First-principles data

HSEsol gives CsSnBrCl2 [P4/mmm] a calculated least direct gap of 0.70 eV, a calculated band gap with spin-orbit coupling of 0.50 eV, a density of 3.79 g/cm³ and an energy above competing phases of 16 meV/atom. Experimentally, CsSnBrCl2 (alloy, Pm-3m) has a band gap of 2.42 eV (diffuse reflectance).

r²SCAN+U gives Na2CdO2 [Cc] a net moment of 0.00 μB per atom.

HSE06 gives thallium(I) orthovanadate [Ama2] a calculated least direct gap of 3.40 eV.

r2SCAN predicts that Fe6GaGe [P4/mmm] has a largest atomic moment of 2.65 μB, a magnetisation of 1.78 T, a size of the spin polarisation at Fermi level of 20 % and a lead of parallel spins over the best other order of 119 meV per magnetic atom.

r2SCAN predicts that Rb2K4O3 [I4/mmm] has a density of 3.03 g/cm³, an energy above competing phases of 8 meV/atom and a cohesive energy of 2.61 eV/atom.

r²SCAN+rVV10 gives Fr2PdBr2Cl2 [Cmce] a calculated least direct gap of 1.45 eV.

r²SCAN+U gives La2NiMnO6 [Fm-3m] a largest atomic moment of 2.72 μB, a magnetisation of 0.51 T and a lead of parallel spins over the best other order of 52 meV per magnetic atom. Experimentally, La2NiMnO6 (double perovskite) has an ordered moment of 3 μB (ceramic, for Mn, neutron diffraction). Experimentally, La2NiMnO6 (double perovskite, P21/c) has a saturation moment per atom of 0.496 μB (ceramic, low temperature).

r2SCAN gives ZrPtSi [Pnma] a bulk modulus of 197 GPa.

r2SCAN gives BaAlH2 [R-3m] a volume of 19.8 Å³ per atom.

r²SCAN+rVV10, quasi-harmonic to first order gives Fe3PtN [Pm-3m] a mean linear thermal expansion at 300 K by r2SCAN of 13.5 10⁻⁶/K, a mean linear thermal expansion from 300 to 1000 K by r2SCAN of 14.7 10⁻⁶/K, a mean Grüneisen parameter at 300 K by r2SCAN of 2.77 and a thermal pressure coefficient at 300 K by r2SCAN of 8.89 MPa/K.

HSE06 gives LaLu3S6 [P21/m] a calculated band gap of 1.78 eV.

r2SCAN predicts that YNiSn [F-43m] (no spin) has an energy of formation of -0.63 eV per atom.

r²SCAN+U gives iron trifluoride [Imma] a density of 3.49 g/cm³. Experimentally, FeF3 (hexagonal) has a density of 3.52 g/cm³.

r²SCAN+D4 predicts that H7P3O5Cl2 [P1] has a density of 1.80 g/cm³ and an energy above competing phases of 80 meV/atom.

DD-RSH-CAM with spin-orbit coupling predicts that potassium digermanate [R3] has a calculated band gap of 7.20 eV.

r2SCAN gives Li3ZrN2 [P-3m1] a density of 4.36 g/cm³, an energy above competing phases of 288 meV/atom, a cohesive energy of 4.14 eV/atom and a states at Fermi level of 0.18 per eV per atom.